Formula	Space group	Method	Volume [Å^3/atom]	lab value
LiSc$_{2}$Po$_{2}$Te$_{2}$	P-3m1, no. 164	r2SCAN+rVV10	29.0	-
CaCeBi$_{2}$O$_{6}$	C2/m, no. 12	DFT (r2SCAN)	16.0	-
Pt$_{2}$Si	Pnma, no. 62	DFT (r2SCAN)	14.7	Pt2Si (I4/mmm): volume 15.49 Å³/atom (diffraction)
Ni$_{3}$OsIr$_{2}$Pt$_{2}$	P4mm, no. 99	DFT (r2SCAN)	13.2	-
Ba$_{3}$Ca$_{2}$LaSi$_{3}$	Pmmn, no. 59	DFT-PBE	34.3	-
KBaCaPt	P3m1, no. 156	DFT (r2SCAN)	46.5	-
barringerite (Fe$_{2}$P)	-	DFT (r2SCAN)	10.9	volume 11.42 Å³/atom (85 K, diffraction)
BaY2Te4	Pnma	r2SCAN+rVV10	35.3	volume 34.95 Å³/atom (diffraction)